First-principles data

B<sub>3</sub>P<sub>2</sub>Sb (P3m1), ε<sub>biax</sub> = +1.5% in the (0001) plane by PBEsol on HSE06 bands with spin–orbit coupling -> electron mobility averaged over all directions at 300 K 547.9 cm² V⁻¹ s⁻¹, electron mobility at 300 K averaged over directions in the strained plane 608.8 cm² V⁻¹ s⁻¹, out-of-plane component of the electron mobility μ<sub>n</sub> under in-plane strain (300 K) 426.0 cm² V⁻¹ s⁻¹, μ<sub>h</sub> (300 K, directional average) 1993 cm² V⁻¹ s⁻¹, hole mobility at 300 K averaged over directions in the strained plane 2642 cm² V⁻¹ s⁻¹, hole mobility perpendicular to the strained plane at 300 K 693.8 cm² V⁻¹ s⁻¹
Ti<sub>2</sub>Nb<sub>3</sub> (R-3m) by DFT-r2SCAN (remark: doubtful) -> resistivity ρ at 300 K 67.9 uOhm cm
Ga<sub>2</sub>AlN<sub>2</sub>Sb (Cm) by DFT-r2SCAN -> electronic DOS in a window of about ±0.4 eV centered on the Fermi energy 0.172 states/eV per atom, maximum zone-centre vibrational frequency of the computational cell 594.1 1/cm
Ag2PAsO6 (P-1) by DFT-PBEsol -> Voigt–Reuss–Hill shear modulus 31.66 GPa, Young's modulus (Voigt–Reuss–Hill average) 84.55 GPa, Voigt-Reuss-Hill Poisson ratio ν<sub>VRH</sub> 0.335, longitudinal wave speed c<sub>L</sub> in a polycrystal 4.704 km/s, polycrystalline shear wave velocity 2.342 km/s
VSnO<sub>4</sub> (Cmmm) by PET-OMat-S+D3(BJ) (machine-learned potential) -> volume per atom 11.3 Å^3/atom
CdZnGeSe4 (I-4), +1.2% uniaxial strain along [100] by DFT-PBEsol -> minimum optical phonon frequency ω<sub>min</sub> at the Γ point (imaginary modes negative) 61.83 1/cm
ScTaO<sub>4</sub> (scandium tantalate) (Cmmm) by DFT (LDA) (remark: without LO-TO splitting) -> highest-frequency Γ mode without LO–TO splitting 832 1/cm
Au<sub>3</sub>AgNi<sub>2</sub> (P4/mmm) by DFT-PBEsol -> magnetic moment 0.02 μB per atom
Ge<sub>7</sub>Si (Cm) by DFT-HSE06 -> calculated lowest direct band-gap energy E<sub>dir</sub> 0.896 eV
Ta<sub>2</sub>TiSiC<sub>4</sub> (P3m1) by PET-OMAD-S (machine-learned potential) -> minimum optical phonon frequency ω<sub>min</sub> at the Γ point (imaginary modes negative) 63.70 1/cm
CsAu3Te2 (P-3m1) by DFT-PBEsol (remark: without LO-TO splitting) -> highest-frequency Γ mode without LO–TO splitting 202 1/cm
Li<sub>2</sub>MgTiSe<sub>4</sub> (I-4) by DFT-PBEsol -> calculated lowest direct band-gap energy E<sub>dir</sub> 2.143 eV
CaMgGe (P4/nmm) by DFT-PBEsol -> formation energy -0.57 eV/atom
CaLaS<sub>2</sub> (R-3m), in the CaYS<sub>2</sub> lattice by OFR2 -> calculated bandgap energy 0.00 eV
Fr2NaAlF6 (Fm-3m) by DFT-r2SCAN -> electron effective mass 0.41 m0
Ca2AlVO6 (Fm-3m) by DFT-HSE06 -> calculated bandgap energy 2.59 eV
hexagonal cadmium telluride, (11-20)-plane biaxial strain: +3%, cell clamped out of plane by DFT-PBEsol -> calculated bandgap energy 0.42 eV; vs experimental value: CdTe (P63mc): band gap = 1.47 eV (film, UV-Vis absorption)
In<sub>4</sub>Al<sub>2</sub>P<sub>3</sub>As<sub>3</sub> (P3m1), under 4 GPa pressure by DFT-r2SCAN (remark: without LO-TO splitting) -> highest-frequency Γ mode without LO–TO splitting 470 1/cm
InAlN<sub>2</sub> (P3m1) by LAK -> calculated lowest direct band-gap energy E<sub>dir</sub> 1.629 eV; vs experimental value: Al0.5In0.5N (alloy, wurtzite, P63mc): optical gap = 2.56 eV (film, sputtered on sapphire, degenerate n-type 10^20-10^21 cm-3, Burstein-Moss shifted)
SrInAlGe<sub>2</sub> (P3m1) by HISS -> volume per atom 24.8 Å^3/atom
ZrAgZn<sub>2</sub> (Fm-3m) by PBEsol+SOC -> bulk modulus B<sub>0</sub> 120 GPa
Zr2RhHg (P4/mmm) by DFT-HSE06 (remark: doubtful: it relaxed to a cell whose proportions differ from the given one's by over 8%) -> electronic DOS in a window of about ±0.2 eV centered on the Fermi energy 0.711 states/eV per atom, Fermi-surface average of v<sub>F</sub> 3.990 10⁵ m/s, elastic stiffness coefficient c<sub>11</sub> 151.4 GPa, elastic stiffness coefficient c<sub>12</sub> 126.6 GPa, elastic stiffness coefficient c<sub>13</sub> 127.4 GPa, elastic stiffness coefficient c<sub>33</sub> 168.2 GPa
Nb<sub>4</sub>AsP<sub>3</sub> (Pmm2) by DFT-r2SCAN -> unit-cell parameter a 3.360 Å, b 3.377 Å, c-axis lattice parameter 11.54 Å, D<sub>calc</sub> 6.842 g cm⁻³, average distance from each atom to its closest neighbor 2.549 Å, min. P–1NN distance 2.533 Å
LuNi<sub>2</sub>Si<sub>2</sub> (I4/mmm), ε_[100] = +2%, uniaxial by DFT-PBEsol -> volume per atom 14.2 Å^3/atom